DFT results

crystal & symmetry & case & experimental value & method & mean atomic volume [Å3/atom] \\
\hline
PdCu4Sb & F-43m, cubic & at 12 GPa & - & LDA & 12.4 \\
WRu2Zn & Fm-3m & at 5 GPa & - & PET-OMat-S (machine-learned potential) & 14.1 \\
Rb4Sr4AsPBi2 & I4mm & - & - & HSEsol & 41.7 \\
NaBeAs & P6_3/mmc, hexagonal & - & volume = 18.85 Å³/atom (diffraction) & PBEsol & 18.5 \\
Hf3Fe2Ni & P4/mmm, tetragonal & +3% uniaxial strain along [100] & - & OFR2 & 15.3 \\
Ca2Ga3Si & Cm & - & - & PBEsol & 20.2 \\
MoMn2Al & Fm-3m, cubic & - & - & AM05 & 12.3 \\
ordered Sn0.6Si0.4 & I4_1/amd, tetragonal & - & - & PBEsol & 28.2 \\
germania (GeO2) & Ama2, orthorhombic & - & GeO2 (P42/mnm): volume = 9.26 Å³/atom (diffraction) & SOGGA & 16.2 \\
Co3IrGeSi3 & R3, rhombohedral & - & - & r2SCAN & 11.6 \\
K2GeBr4 & C2/m, monoclinic & +0.5% biaxial strain in the (001) plane & - & PBEsol & 31.2 \\
ordered In0.5Al0.25Ga0.25P0.5Sb0.5 & Pm, monoclinic & - & - & AM05 & 27.0 \\
Y3AlN & Pm-3m & -1.6% biaxial strain in the (111) plane & - & BLYP & 22.2 \\
AgAuAl2 & P4mm & - & - & r2SCAN & 16.5 \\
Sr2AuAg & P4/mmm, tetragonal & - & - & PET-OMAD-S (machine-learned potential) & 27.4 \\
ordered Ga0.5Al1.5NSb & Cmm2, orthorhombic & - & - & MACE-MPA-0 (machine-learned potential) & 19.0 \\
SnPb5S2Se4 & C2/m, monoclinic & - & - & r2SCAN & 28.2 \\
potassium metal (K) & Im-3m, cubic & - & volume = 71.77 Å³/atom (66 K, diffraction) & MACE-MPA-0 (machine-learned potential) & 74.8 \\
ZrPd4Pt4 & Cm, monoclinic & - & - & PBEsol & 15.2 \\
Sc2S & P4/nmm, tetragonal & - & - & AM05 & 20.1 \\
stannite CZGSe & - & - & volume = 21.73 Å³/atom (diffraction) & HSE06 & 22.1 \\
NaRa2O6Br & Fm-3m, cubic & -0.5% biaxial strain in the (001) plane & - & LAK & 14.8 \\
Hg2Br3I & Pmm2 & - & - & PET-OMAD-S+D3(BJ) (machine-learned potential) & 31.8 \\
FeCo2Zn & Fm-3m, cubic & - & - & TM & 11.1 \\